Crystal & Symmetry & Case & Theory & Remark & Result & lab value \\
\hline
CdZnSi₂P₄ & #82 & - & r2SCAN & - & mass density 3.71 g cm⁻³; decomposition energy (negative if stable) 13 meV atom⁻¹; crystal binding energy relative to isolated atoms 3.52 eV/atom & - \\
ScMg₃Pt₄ intermetallic & #51 & - & r2SCAN, for the best-conducting or the mean polarisation & above a zero of ε1 at 4.25 eV that is too damped to count & first plasmon energy Ep (best-conducting or mean polarisation) 13.84 eV & - \\
Mn₃OF₅ & #12 & - & r2SCAN+U & - & calculated Eg 1.25 eV & - \\
BaSe₂S & #113 & - & r2SCAN & - & mass density 4.82 g cm⁻³; decomposition energy (negative if stable) 47 meV atom⁻¹; crystal binding energy relative to isolated atoms 3.72 eV/atom & - \\
tungsten silicide W₂Si & #70 & - & optB86b-vdW & - & E_f -0.13 eV/atom & - \\
alpha-tin monosulfide & #62 & - & rev-vdW-DF2 & - & mass density 5.09 g cm⁻³; decomposition energy (negative if stable) -123 meV atom⁻¹ & density 5.22 g/cm³ (orthorhombic, 298 K) \\
stannite copper cadmium tin selenide & - & - & r2SCAN+rVV10 & - & volume per atom 24.2 Å3/atom & volume 24.26 Å³/atom (diffraction) \\
iron cobalt silicide FeCoSi & #12 & (010) surface & r2SCAN & - & work function 4.76 eV & - \\
BaHf(BO₃)₂ & #148 & - & DD-r2SCANH with spin-orbit coupling & - & calculated Eg 8.39 eV & - \\
ZnSc2S4 & Fd-3m & (311) surface & r2SCAN+rVV10 & - & surface energy per unit area 0.91 J m⁻² & - \\
sodium silver gallium oxide NaAgGa₂O₄ & #82 & - & r2SCANh, of the electrons alone, at long wavelengths & - & birefringence δ 0.013; refr. index 1.850 & - \\
Ti₂CuIn intermetallic & #139 & - & r2SCAN & - & E_f -0.19 eV/atom & - \\
ScInTe2 & R-3m & - & HSE06 & - & phonon mean free path at 50% cumulative lattice thermal conductivity at 300 K (BTE, HSE06) 6.7 nm; four-phonon contribution to the total scattering rate of heat-carrying phonons at 300 K (HSE06) 21.51 % & - \\
niobium selenide Nb₅Se₂ & #139 & - & r2SCAN & - & E_f -0.52 eV/atom & - \\
Cd(SH)Br & #186 & - & r2SCAN+rVV10 & - & shear modulus 9 GPa; elastic modulus (E) 24 GPa & - \\
strontium gold tantalum oxide Sr₂AuTaO₆ & #11 & - & HSE06 with spin-orbit coupling where it matters, at 300 K & - & density of states effective mass of holes calculated with the HSE06 hybrid functional 10.78 m₀ & - \\
magnesium beryllium tin phosphide MgBeSn₂P₄ & #82 & - & HSE06+D3 & - & net magnetization 0.00 μB/atom & - \\
calcium hafnium oxide Ca₄HfO₆ & #167 & - & r2SCAN, from the elastic constants & - & compressional wave speed in the polycrystal 5.79 km/s; transverse elastic wave velocity vt of the polycrystalline material 3.13 km/s; elastic Debye temperature 420 K & - \\
lithium zirconium antimonide LiZrSb & #129 & - & r2SCAN+D4 & - & largest plasma energy ħω_p along any direction 3.13 eV; ρ0λ 29.7 10⁻¹⁶ Ω m²; ρ0λ along the optimal transport axis 23.1 10⁻¹⁶ Ω m²; resistivity–mean free path product along the least favorable axis 34.7 10⁻¹⁶ Ω m² & - \\
Ag3VO4 & C2/c & - & r2SCAN+rVV10 & - & m*e along the lightest axis 0.91 m₀; largest principal value of the conduction-band effective mass tensor 3.63 m₀; CB to CB+1 separation ΔE at the CBM k-point 1.07 eV; closest approach in energy of the next band to the lowest conduction band in the vicinity of the CBM 0.72 eV; splitting between the spin-up and spin-down conduction band minima 0.00 eV; hole effective mass in the lightest direction 0.70 m₀ & - \\
lithium copper vanadium oxide Li₃CuV₄O₁₂ & #5 & - & HSE06 & - & calculated lowest direct bandgap 1.88 eV & - \\
MgPdAl & Pnma & - & r2SCAN+rVV10 & - & net magnetization 0.00 μB/atom & - \\
cobalt aluminum silicide Co₂Al₂Si & #164 & compare: elements & LDA & - & volume in the local-density approximation 12.30 Å3/atom; E_f (LDA) -0.640 eV/atom & - \\
Y2Au & Pnma & - & rev-vdW-DF2 & - & E_f -0.69 eV/atom & - \\
La2SnSe & R-3m & temperature: 300 & r2SCAN & - & τ_4ph⁻¹/τ_tot⁻¹ for heat-carrying modes (r2SCAN-BTE, T = 300 K) 13.4 %; phonon MFP at 50% of cumulative κL at 300 K from the Boltzmann transport equation with r2SCAN 32.6 nm & - \\
Ba₄In₂Te₂S₅ & #127 & - & r2SCAN+rVV10 & - & E_f -1.80 eV/atom & - \\
Zr₃Ru intermetallic & #123 & - & anisotropic Eliashberg theory in r2SCAN & - & anisotropic Migdal–Eliashberg critical temperature Tc (r²SCAN, SOC-corrected where applicable) 3.0 K & - \\
ilmenite-type ZnGeO3 & R-3 & - & r2SCAN & - & εs 14.1 & - \\
neodymium zinc phosphide NdZn₃P₃ & #194 & - & HSE06 & 4f levels left out & calculated lowest direct bandgap 1.76 eV & - \\
magnesium scandium oxide MgSc₂O₄ & #64 & (100) surface & r2SCAN & perhaps lowered by a distortion & surface energy per unit area 2.58 J m⁻² & - \\
Y₃SiN₂ & #51 & no spin & r2SCAN & - & E_f -1.47 eV/atom & - \\
W2As3 & C2/m & - & r2SCAN & - & shear modulus 85 GPa; elastic modulus (E) 214 GPa & - \\